DFT results

With DFT-PBE, we obtain for trigonal Co5Cu [P-3m1] ((0001) biaxial strain, ε = -1.6%) (remark: doubtful) a strain-induced change in total energy of 8.015 meV per atom.

Calculations on tetragonal NiAuSi4 [P4/mmm] (at p = 6 GPa) with DFT-PBE yield a volume per atom of 15.2 Å³/atom.

With DFT-PBE, we obtain for tetragonal ordered Ge0.5Si2.5N4 [I-4] a lattice parameter a of 6.539 angstrom, a unit-cell parameter c of 6.587 angstrom, a crystal density of 3.834 g/cm3 and an avg. NN distance r_NN of 1.759 angstrom.

With MEAM (force field), we obtain for MnFeNi6 [P4/mmm] (-0.8% biaxial strain in the (001) plane) a volume per atom of 11.2 Å³/atom.

Calculations on NiMo [P2/m] with WC yield a volume per atom of 13.0 Å³/atom.

With WC, we obtain for Hf2TiNb4N7 [Imm2] a density of states within about 0.4 eV of the Fermi energy of 0.417 states/eV per atom.

Calculations on chalcopyrite CGSe (+3% (001) biaxial strain, out-of-plane dimension fixed) with DFT-PBE (remark: without LO-TO splitting) yield a highest optical phonon frequency at Γ of 210 cm-1. In the lab, unstrained CuGaSe2 (I-42d) shows a highest zone-centre phonon of 257 cm⁻¹ (polarised infrared reflectivity).

With DFT-PBE, we obtain for rhombohedral SmLa [R-3m] (uniaxial strain ∥ [1-100]: +1.5%) a volume per atom of 37.4 Å³/atom.

Calculations on L12 TiPd3 with DFT-PBEsol yield a volume per atom of 14.4 Å³/atom. Measurements on it find a volume of 13.94 Å³/atom (diffraction).

Calculations on a 2D sheet of Ta2PdSe6 (-0.8% in-plane uniaxial strain perpendicular to the shortest lattice vector) with DFT-PBEsol yield a calculated E_gap of 0.00 eV.

With r²SCAN+D3(BJ), we obtain for β-trigermanium tetranitride [P63/m] a volume per atom of 12.2 Å³/atom.

Calculations on hexagonal TaWAl [P-6m2] with rev-vdW-DF2 yield a calculated E_gap of 0.00 eV.